Formula  Symmetry  Case  Functional  Volume [Å³ per atom]  observed
Co2 Ti1 Zn1  Fm-3m  -  PBE  12.2  -
Ag1 K1 Se1  P4/nmm  -  PBE  26.9  volume = 25.84 Å³/atom (diffraction)
Al1 Cu1 Te2  I-42d  -  r²SCAN+rVV10  27.0  -
As1 Ni3 P2 Sc3  P-62m  -  PBE  14.6  -
Na5Mg3Mn2Se10  C2/m  -  r2SCAN  21.8  -
Ba2YPaO6  R-3  -  r2SCAN  16.8  -
Zn2MnO4  Imma  -  PBE  10.7  -
proustite (Ag3AsS3)  -  -  PBE  22.9  volume = 20.98 Å³/atom (diffraction)
Cs3 Mn1 O5 Se1  P-1  -  r²SCAN+U  23.4  -
B2 Co3 La1  P6/mmm  NM calculation  r2SCAN  11.3  -
Ba6Ni3N  P-3m1  -  r2SCAN  36.9  -
Nb1 O4 Tl3  R3m  -  r²SCAN+rVV10  20.4  -
Ca3 In1  P63/mmc  -  r2SCAN  34.1  -
F4 In1 Na1  P21/c  -  r2SCAN  14.3  -
Au1 Cs1  P213  -  r2SCAN  40.8  Au1 Cs1 (Pm-3m): volume = 38.71 Å³/atom (diffraction)
BaHgPb  P63/mmc  -  PBEsol  33.5  -
TlF  F-43m  -  PBE  29.2  TlF (Pma2): volume = 21.63 Å³/atom (diffraction)
Se1 Te8  C2  -  r²SCAN+rVV10  33.8  -
Au4 Ba1 Ga4  P4/nbm  -  r2SCAN  21.6  -
Cr2 Ti1  R-3m  -  r2SCAN  13.2  Cr2 Ti1 (P63/mmc): volume = 14.05 Å³/atom (diffraction)
ScCo2Al  Fm-3m  -  PBE  13.3  -
O11 Rb2 Ta4  C2/m  -  r2SCAN  16.2  -
As2 Ti1  Pnma  -  r2SCAN  16.8  -
Fe1 Li1 O2  Fd-3m  -  r²SCAN+U  9.1  -